Computed values

When AlCo₄GeMn₂ (P4/mmm) (+1.5% strain applied along the [001] axis) is calculated with r2SCAN, the volume is 11 Å³/atom.
We ran HSE06+BSE on R-Nb2O5 (C2/m) and found that its binding energy of the lowest direct exciton is 0.992 eV and its refractive index at 589 nm with excitons is 2.244. In experiments on Nb2O5 (B, C2/c), the refractive index is 2.64 (at 632.8 nm).
We ran MACE-MPA-0 (machine-learned potential) on Cr₂MoN₄V (P-6m2) ((0001)-plane biaxial strain: -1.5%) and found that its volume is 9 Å³/atom.
When CO₃Pb (R32) (keeping the BaCO₃ lattice) is calculated with HSE06, the calculated smallest direct gap is 4.522 eV. Experiment gives unstrained CO3Pb (Pnma) a band gap of 4.4 eV.
We ran MACE-MPA-0 (machine-learned potential) on O₂Si (Fd-3m) (+4.5% strain applied along the [111] axis) and found that its volume is 18 Å³/atom. In experiments on unstrained O2Si (Fd-3m), the volume is 15.04 Å³/atom (diffraction).
We ran PBEsol+D3 on perfluoronaphthalene (C₁₀F₈) and found that its calculated band gap is 3.0 eV.
When Ag₂Al₃CuMo₂ (P4mm) is calculated with r2SCAN, the bulk modulus is 152 GPa.
When AgPd₅Se (P4/mmm) is calculated with SevenNet-0 (machine-learned potential), the volume is 17 Å³/atom.
When Ba₂SeTe (P4/mmm) is calculated with EV93, the calculated band gap is 1.4 eV.
When Mg₇S₅SeTe (R3m) is calculated with PET-OMat-S (machine-learned potential), the lowest optical phonon at the zone centre (negative if imaginary) is 26.87 cm⁻¹.
We ran PBEsol on AsCl₆Li₂Rb (R-3) (remark: without LO-TO splitting) and found that its highest zone-center phonon frequency is 338 cm-1.
We ran r2SCAN on MnNi₃ (I4/mmm) and found that its net magnetic moment is 1.4 μB/atom. Experimentally, MnNi3 (Cu3Au type, Pm-3m) has a saturation moment per atom of 1.1 μB (0 K, ordered).
When Cl₅GaSn (Immm) is calculated with HSE06, the calculated band gap is 2.2 eV.
When AgZnBi (C2/m) is calculated with r2SCAN, the volume is 23 Å³/atom.
When AlNb₃Ru₄ (R-3m) (keeping the Nb₃Ru₄In lattice) is calculated with LDA, the calculated band gap is 0.0 eV.
We ran PBEsol on Nb5Ir4Pd (P4/mmm) (-1% uniaxial strain along [001]) and found that its calculated band gap is 0.0 eV.